Calculated properties

GaAlAs2 (Pmn21) / HSE06@PBE / calculated electronic band gap 1.96 eV
InGa3S4, sheet / RPBE (remark: doubtful: it includes the strain energy of another functional's geometry) / E_mix (reference: InS and GaS sheets of the same type) 18.78 meV per atom
Cs2Al2S3O (R-3m, #166) / PBE / CBM effective mass 0.32 m0
MnP-type palladium monosilicide(100) surface, 16.6-Å-thick slab / MACE-MPA-0 (machine-learned potential) / surface formation energy 1.49 J/m^2
rock salt lead monoselenide(001) surface, 15.5-Å-thick slab / r²SCAN / ionization energy 4.61 eV
CsRbSnCl6 (F-43m) / LDA (VWN) (remark: doubtful: it includes the strain energy of another functional's geometry) / mixing enthalpy with respect to Fm-3m Cs2SnCl6 and Fm-3m Rb2SnCl6 2.112 meV per atom
ordered Al0.5Ga0.5N (P3m1, #156), Pb_Ga, substituted fraction x = 1/9 / r²SCAN / a-axis length 3.173 Å / unit cell dimension c 5.177 Å / ⟨d_NN⟩ (dopant site, 4-fold coordination) 2.241 Å / relative change in volume per atom 3.432 %
ruthenia (RuO2) (I41/amd, #141) / PBEsol / average volume per atom 11.8 Å^3/atom; vs lab value: RuO2 (P42/mnm): volume = 10.45 Å³/atom (diffraction)